Crystal, Space group, System, Functional, Remark, Result, experiment
6R-CaSi2, R-3m, -, r²SCAN, -, a 3.869 Å; cell parameter along the c axis 30.38 Å, "a = 3.88, c = 30.4 Å (C12 (CaSi2 type), hexagonal axes)"
ordered In2.5Al0.5BP4, Pm, -, GGA-PBEsol, -, E_form -0.1 eV atom⁻¹, -
In4N2PAs, I-42m, "neutral V_As, 32-site supercell, all Δμ = 0 relative to the elemental phases", r²SCAN, -, defect formation energy 1.6 eV, -
InScAl2O6, P21/c, -, r²SCAN, doubtful: it includes the strain energy of another functional's geometry, E_form -2.9 eV atom⁻¹, -
rhombohedral MoS2, -, "2D form, 3-layer slab", r²SCAN, doubtful, electron affinity χ 4.4 eV, MoS2 (P63/mmc): electron affinity 4 eV
InP, -, "(110) film, about 8 Å thick, with Bi for the outermost P", HSE, "doubtful: the step to a band edge, which was taken from another method's bands, may not hold here", calculated VBM–CBM gap 0.6 eV, -
(100)-oriented HFeSe2 surface, Pnma, 17.9 Å thick film, GGA-PBEsol, doubtful, surface energy σ 0.6 J/m2, -
P, -, "Sb_P in a sheet, 12.5% Sb substitution", r²SCAN, doubtful, ionisation energy 6.2 eV, -
(10-10)-oriented hexagonal close-packed Al surface, -, 12.3 Å thick film, r²SCAN, -, vacuum work function 4.1 eV, Al (phase not stated): work function 4.2 eV (value at 0 K)
vacancy-ordered double perovskite Rb2SnCl6, Fm-3m, -, PBE+D3(BJ), -, calculated VBM–CBM gap 2.5 eV, "optical gap 4.42 eV (powder, diffuse reflectance)"
ZnSc2O4 spinel, -, -, MACE-MPA-0+D3(BJ) (machine-learned potential), -, volume 12 Å³ per atom, -
MoC, P63/mmc, "Sb_Mo, 1-in-18 replacement", GGA-PBE, doubtful: it includes the strain energy of another functional's geometry, substitution energy 5.5 eV, -
CrTe, Fm-3m, "(001) surface, 11.4 Å film", BLYP, doubtful: it includes the strain energy of another functional's geometry, surface energy σ 0.1 J/m2, -
SrAgSF, P4/nmm, "(100) surface, 6.1 Å film", GGA-PBEsol, -, surface energy σ 0.8 J/m2, -
Hf2TiC3, P-3m1, "neutral C_i, periodic cell with 24 atoms", MS2, -, mean density of states in a window of roughly ±0.4 eV centred on EF 0.180 states/eV per atom, -
MgO, -, "(001) slab, about 8 Å thick, with zinc in place of the outermost magnesium", revTPSS, -, calculated VBM–CBM gap 1.5 eV, -
(110)-oriented Co surface, Fm-3m, 7.3 Å thick film, GGA-PBEsol, -, mean nearest-neighbor separation 2.345 Å; film thickness t from the outermost nuclear positions 5.879 Å; shortest interatomic distance 2.333 Å, -
(11-20)-oriented TaNbCN surface, R3m, 4.7 Å thick film, GGA-PBE, -, mean nearest-neighbor separation 2.143 Å; film thickness t from the outermost nuclear positions 3.191 Å; shortest interatomic distance 2.077 Å, -
(110)-oriented ThSi2-type BaGe2 surface, -, 5.0 Å thick film, PW91, -, mean density of states in a window of roughly ±0.2 eV centred on EF 0.270 states/eV per atom, -
TiW2, C2/m, "(100) surface, 15.7 Å film", r²SCAN, -, mean density of states in a window of roughly ±0.2 eV centred on EF 1.018 states/eV per atom, -
Ga3AlAs4, P3m1, "neutral Ga vacancy (site 2 of 3), 32-atom cell, from the pure elements", MACE-MPA-0+D3(BJ) (machine-learned potential), -, defect formation energy 2.8 eV, -
Tl2As2SnS6, P-3, "neutral S-on-Tl antisite, 33-atom cell", r²SCAN, -, total spin magnetic moment of the cell 1 μB; largest local magnetic moment (spin contribution) 0.313 μB, -
(11-20)-oriented CoNi2Si6 surface, P-3m1, 7.5 Å thick film, GGA-PBE, doubtful, mean density of states in a window of roughly ±0.2 eV centred on EF 0.240 states/eV per atom, -
In2B2AsP3, Pm, "Ge_In (next to 1 As and 3 P), 1-in-8 replacement", r²SCAN, doubtful: it includes the strain energy of another functional's geometry, substitution energy 0.1 eV, -